In the lab, SrCl2 (Fm-3m) shows a band gap of 7.5 eV (Cl K and L2). At the PBEsol level, orthorhombic strontium chloride (space group Pnnm, #58) shows a calculated band gap of 5.26 eV.
According to r2SCAN+rVV10, hexagonal CrPI (space group P-6m2, #187) (at the lattice parameters of MoPI) has a density of states within about 0.2 eV of the Fermi energy of 0.610 states/eV per atom, a degree of spin polarisation around EF of 99.97 % and a largest on-site spin moment of 3.731 μB.
According to LDA, Zr3HfO8 (space group P4/mmm) has a cell volume per atom of 10.5 A^3/atom.
According to PBE, NiAs-type nickel(II) sulfide (uniaxially strained by -1.5% along [1-100]) has a density of states within about 0.2 eV of the Fermi energy of 0.655 states/eV per atom, an average vF of 3.287 10⁵ m/s, an energy difference ΔE with respect to the unstrained lattice of 0.619 meV/atom and an applied uniaxial stress (σ > 0 for tension) of -1.056 GPa.
According to PBEsol, tetragonal CuLaNb2O7 (copper lanthanum niobium oxide) (space group I-4m2, #119) has a crystallographic density Dx of 5.869 g/cm^3, a mean NN distance of 2.011 Å, an a of 3.853 Å, a c-axis length of 19.07 Å and a ⟨d⟩ from the Cu site to its 4 NNs of 2.044 Å.
At the SevenNet-0 (machine-learned potential) level, Ta2Nb2MoRuN6 (space group P-6) shows a cell volume per atom of 11.4 A^3/atom.
According to rev-vdW-DF2, HfTaNb2N4 (space group P3m1) (on the lattice of TiTaNb2N4) has a calculated band gap of 0.00 eV.
According to PBE+D3(BJ), trigonal zinc diselenide (space group P-3m1, #164) has a crystallographic density Dx of 6.340 g/cm^3, a mean NN distance of 2.575 Å, an a of 3.781 Å, a c-axis length of 4.725 Å and a minimum nearest-neighbour distance for Zn of 2.575 Å.